Calculated properties

| compound | space group | case | method | remark | result | lab value |
|---|---|---|---|---|---|---|
| Ga2TeSe | P-6m2 | neutral Se vacancy, 32-atom cell | HSE06+D3(BJ) | doubtful: the cell, or its vacuum, may be too small for this result | calculated widest gap near the Fermi level 0.558 eV; calculated gap between filled and empty levels 0.558 eV | GaTe0.5Se0.5 (alloy, monoclinic, C2/m): band gap 1.8 eV (nanostructure, photoluminescence) |
| SnW₃ | Pm3̄n, No. 223 | - | rSCAN | - | density of states within about 0.4 eV of the Fermi level 0.503 states/eV per atom | - |
| Ti6MoCo5 | C2/m | Ir substituting for Co (site 2 of 3), 1 in 15 | GGA-PBEsol | - | density of states within about 0.4 eV of the Fermi level 0.895 states/eV per atom; spin polarisation near the Fermi level 9.25 %; net spin moment of the cell 5.179 μB; largest spin moment on one atom 0.632 μB | - |
| Ti5Si3 | P63/mcm | - | HSE12 | - | density of states within about 0.4 eV of the Fermi level 0.356 states/eV per atom | - |
| Co₅Nb₄Sb₅ | I4̄, No. 82 | neutral Co vacancy (7-fold site), 28-atom cell, from the pure elements | r2SCAN+rVV10 | doubtful: it includes the strain energy of another functional's geometry | formation energy 2.10 eV | - |
| Ni₃V₂ | Cmcm, No. 63 | (100) face, 12.6 Å film | r2SCAN+rVV10 | - | density of states within about 0.2 eV of the Fermi level 0.784 states/eV per atom; spin polarisation near the Fermi level 7.89 %; largest spin moment on one atom 1.101 μB | - |
| Sn5S6Se4 | C2/m | sheet, 1 layer | r2SCAN+D3(BJ) | - | formation energy -0.46 eV per atom | - |
| B₂Al₃N₅ | Imm2, No. 44 | - | GGA-PBEsol | - | volume 8.5 Å³ per atom | - |
| Ga₆ZnMg | P4/mmm, No. 123 | neutral Ga vacancy (next to 8 Ga and 4 Mg), 32-atom cell | AM05 | - | density of states within about 0.4 eV of the Fermi level 0.372 states/eV per atom | - |
| Co₂Cu₂In₃Sb₃ | P3m1, No. 156 | - | vdW-DF-cx | - | density of states within about 0.4 eV of the Fermi level 0.494 states/eV per atom | - |
| Pb₄SSe₃ | C2/m, No. 12 | (010) face, 6.4 Å film | GGA-PBEsol | - | surface energy 0.56 J/m² | - |
| TiAl₂PbO₆ | C2/c, No. 15 | neutral H in an interstitial position, 40-atom cell, from the pure elements | r²SCAN | - | formation energy 1.40 eV | - |
| Co₅RuMoW | Amm2, No. 38 | - | r²SCAN | - | density of states within about 0.4 eV of the Fermi level 0.839 states/eV per atom | - |
| Na2ZnSiSe4 | I-4 | (100) surface, 16.6 Å film | LDA | - | ionization energy 5.86 eV | - |
| AlCu₂Ti | P6₃/mmc, No. 194 | neutral Cu vacancy, 32-atom cell, from the pure elements | HSE06 | doubtful: it includes the strain energy of another functional's geometry | formation energy 1.41 eV | - |
| Mo₃Ta₄ | I4/mmm, No. 139 | - | GGA-PBEsol | - | density of states within about 0.4 eV of the Fermi level 0.850 states/eV per atom | - |
| TiPtSO3 | Cm | - | r²SCAN | - | density 7.087 g/cm³; mean distance to the nearest neighbour 1.990 Å; lattice constant a 9.749 Å; lattice constant b 6.436 Å; lattice constant c 6.182 Å; β of the conventional cell 128.7 ° | - |
| Ga₂SiS | I4̄2d, No. 122 | (110) face, 7.8 Å film | r2SCAN+D3(BJ)-ATM | - | ionization energy 5.32 eV | - |
| MnMg₃N₃ | Cmcm, No. 63 | neutral Mg vacancy (5-fold site), 28-atom cell | GGA-PBEsol | - | net spin moment of the cell 1.959 μB; largest spin moment on one atom 1.489 μB | - |
| CaFeC | - | (100) film, about 12 Å thick (on the ordered crystal's own axes), with Cd for the outermost Ca | LDA | - | calculated band gap 0.00 eV | - |
| CsVMo2O8 | P-3m1 | (10-10) surface, 14.7 Å film | HSE06 | - | largest spin moment on one atom 1.586 μB | - |
| BiTeO4 | Cc | neutral Te vacancy (3-fold site), 24-atom cell | evGW0@PBEsol | doubtful | calculated widest gap near the Fermi level 1.441 eV | - |
| Cd4ZnSe2Te3 | R3m | (11-20) surface, 6.6 Å film | AM05 | doubtful: it includes the strain energy of another functional's geometry | surface energy 0.28 J/m² | - |
| AgZrHf | I4mm, No. 107 | (110) face, 11.3 Å film | r²SCAN | - | calculated band gap 0.00 eV | - |